Simulation summary

Crystal, Space group, experiment, Method, Rigidity modulus [GPa], Young modulus [GPa]
LiFeIr3Al, P-6, -, DFT (r2SCAN), 100, 258
SrLaMnAlO₆, "F4̄3m, cubic", -, r2SCAN+rVV10, 131, 322
Pd₇PtIn₂Al₂, "Pm, monoclinic", -, r2SCAN+rVV10, 46, 128
BaAc₅Sb₂Te₃S, "P4/mmm, tetragonal", -, r2SCAN+rVV10, 28, 72
NiMn₄O₅, "I4/m, tetragonal", -, r2SCAN+U, 73, 192
TaW₃, "C2/m, monoclinic", -, DFT (r2SCAN), 132, 343
V₁₃S₂₄, "C2/m, monoclinic", -, DFT (r2SCAN), 30, 74
NiCu₂Be₂, "I4/mmm, tetragonal", -, DFT (r2SCAN), 80, 207
Cr5S9, R-3m, -, DFT (r2SCAN), 33, 81
LaRu₂AsN, "Cmcm, orthorhombic", -, DFT (r2SCAN), 69, 183
KBeAlTe3, C2/c, -, r2SCAN+rVV10, 12, 31
Ag₂InAlTe₄, "I4̄, tetragonal", -, r2SCAN+rVV10, 15, 41
NdYGe₂, "Pmn2₁, orthorhombic", -, DFT (r2SCAN), 58, 140
Ta₄B₂C₃, "P6̄m2, hexagonal", -, DFT (r2SCAN), 206, 510
iridium(III) fluoride, "R3̄c, rhombohedral", -, r2SCAN+rVV10, 30, 80
PdPtIn₂, "Fm3̄m, cubic", -, r2SCAN+rVV10, 34, 95
zircon-type ZrSiO₄, -, "shear modulus = 98.5 GPa (zircon, 293 K, resonant ultrasound spectroscopy), Young's modulus = 195 GPa (zircon, 298 K)", DFT (r2SCAN), 106, 276
Mg₄CdS₅, "I4̄m2, tetragonal", -, DFT (r2SCAN), 20, 54
AuZnAl, "F4̄3m, cubic", -, DFT (r2SCAN), 18, 52
TeSeO₄, "Pmc2₁, orthorhombic", -, DFT (r2SCAN), 11, 28
SrZrTiO₅, "C2/c, monoclinic", -, DFT (r2SCAN), 38, 101
TiV2Mn2Co, P-3m1, -, DFT (r2SCAN), 102, 248
Sn9As6OS2, Cm, -, DFT (r2SCAN), 22, 56
Hf3Zr3Si3P2Se, Cmcm, -, DFT (r2SCAN), 68, 171
Sc5Zr7Ni8Cu4Sn12, Cm, -, DFT (r2SCAN), 67, 168
FePt₄, "I4/m, tetragonal", -, DFT (r2SCAN), 76, 208
Al₂Ge₂O₇, "Fdd2, orthorhombic", -, DFT (r2SCAN), 69, 179
BaFeO₂, "P4₂/mmc, tetragonal", -, r2SCAN+U, 48, 125
Cs₂HgSnS₄, "C2/c, monoclinic", -, r2SCAN+rVV10, 10, 26
KNi2AlO6, R-3, -, r2SCAN+U, 41, 105
CaSc₂S₄, "Pnma, orthorhombic", -, DFT (r2SCAN), 41, 104
Rb₃MnRh₂Sn₄O₁₄, "P1̄, triclinic", -, DFT (r2SCAN), 29, 77